First-principles data

According to PET-OMAD-S (machine-learned potential), CuAu-ordered Ga2PAs (P-4m2) (remark: without LO-TO splitting) has a top optical phonon of 340 cm⁻¹.

At the PET-OMat-S (machine-learned potential) level, TaVC (#156) (remark: without LO-TO splitting) shows a top optical phonon of 628 cm⁻¹.

At the PET-OMat-S (machine-learned potential) level, WPtSi (#216) (remark: without LO-TO splitting) shows a top optical phonon of 204 cm⁻¹.

At the DFT (PBEsol) level, TiTaN2 (#187) (remark: without LO-TO splitting) shows a top optical phonon of 695 cm⁻¹.

At the DFT (PBEsol) level, TiWAl2 (P4/mmm) (on the lattice of TiCuAl2) (remark: without LO-TO splitting) shows a top optical phonon of 396 cm⁻¹.

At the vdW-DF-cx level, NiAs-type SnCu (remark: without LO-TO splitting) shows a top optical phonon of 231 cm⁻¹.

According to optB88-vdW, Ga2InAs2Sb (#119) (remark: without LO-TO splitting) has a top optical phonon of 234 cm⁻¹.

At the DFT (PBEsol) level, BaAgBi (#194) (remark: without LO-TO splitting) shows a top optical phonon of 130 cm⁻¹.

According to PET-OMat-S (machine-learned potential), L10 NiCu (remark: without LO-TO splitting) has a top optical phonon of 281 cm⁻¹.

At the PET-MAD-S 1.6 (machine-learned potential) level, alpha-MoB2 (at 16 gigapascals) (remark: without LO-TO splitting) shows a top optical phonon of 913 cm⁻¹.

According to PET-OMAD-S (machine-learned potential), KYTe2 (#166) (remark: without LO-TO splitting) has a top optical phonon of 183 cm⁻¹.

According to DFT (PBE), InAl2NAs2 (#119) (remark: without LO-TO splitting) has a top optical phonon of 424 cm⁻¹.

At the DFT (PBEsol) level, AlB2-type YB2 (at 12 gigapascals) (remark: without LO-TO splitting) shows a top optical phonon of 697 cm⁻¹.

According to DFT (PBEsol), MgZnO2 (#187) (remark: without LO-TO splitting) has a top optical phonon of 507 cm⁻¹.

According to DFT (PBEsol), YScN2 (P-4m2) (remark: without LO-TO splitting) has a top optical phonon of 578 cm⁻¹.

According to DFT (PBEsol), rock-salt YS (#225) (remark: without LO-TO splitting) has a top optical phonon of 300 cm⁻¹.

At the DFT (PBEsol) level, CsCl-type YMg (remark: without LO-TO splitting) shows a top optical phonon of 229 cm⁻¹.

According to DFT (PBE), B1 RbCl (remark: without LO-TO splitting) has a top optical phonon of 103 cm⁻¹. When RbCl (Fm-3m) is measured, the highest zone-centre phonon is 118 cm⁻¹ (film, far-infrared transmission).

At the revPBE level, Pt2Si (#139) (under biaxial strain of -1.5% in the (001) plane) (remark: without LO-TO splitting) shows a top optical phonon of 328 cm⁻¹.

According to DFT (PBEsol), Ti2TaNbC4 (P4/mmm) (remark: doubtful; without LO-TO splitting) has a top optical phonon of 687 cm⁻¹.

At the PET-OMAD-S (machine-learned potential) level, anatase TiO2 (remark: without LO-TO splitting) shows a top optical phonon of 612 cm⁻¹. Measurements on TiO2 (I41/amd) find a highest zone-centre phonon of 639 cm⁻¹ (anatase, powder, Raman).

According to PET-OMAD-S (machine-learned potential), NbVB (#156) (remark: without LO-TO splitting) has a top optical phonon of 634 cm⁻¹.

At the GFN1-xTB (tight binding) level, α-Ti (#194) (+1.6% biaxial (0001) strain at constant perpendicular cell length) (remark: without LO-TO splitting) shows a top optical phonon of 293 cm⁻¹.

At the DFT (PBEsol) level, CsCl-type TiRu (remark: without LO-TO splitting) shows a top optical phonon of 231 cm⁻¹.

According to DFT (PBEsol), CaCN2 (#166) (ε_[0001] = +1.5%, uniaxial) (remark: without LO-TO splitting) has a top optical phonon of 2049 cm⁻¹. Measurements on unstrained CaCN2 (R-3m) find a highest zone-centre phonon of 2031 cm⁻¹ (powder, IR absorption).

According to SevenNet-l3i5 (machine-learned potential), Cu2ZnO3 (#164) (remark: without LO-TO splitting) has a top optical phonon of 442 cm⁻¹.

According to PET-MAD-S 1.6 (machine-learned potential), fluorite-type CoSi2 (Fm-3m) (+2% uniaxial strain along [110], other dimensions held) (remark: without LO-TO splitting) has a top optical phonon of 303 cm⁻¹.

At the PET-OMat-S (machine-learned potential) level, AlB2N2P (P3m1) (remark: without LO-TO splitting) shows a top optical phonon of 1040 cm⁻¹.

At the DFT (PBEsol) level, WC-type ZrS (P-6m2) (remark: without LO-TO splitting) shows a top optical phonon of 330 cm⁻¹.

At the DFT (PBEsol) level, tetragonal YC2 (I4/mmm) (remark: without LO-TO splitting) shows a top optical phonon of 1647 cm⁻¹.

At the DFT (PBEsol) level, NiCuAl3 (#156) (remark: without LO-TO splitting) shows a top optical phonon of 386 cm⁻¹.

According to DFT (PBEsol), D022 NbPd3 (remark: without LO-TO splitting) has a top optical phonon of 210 cm⁻¹.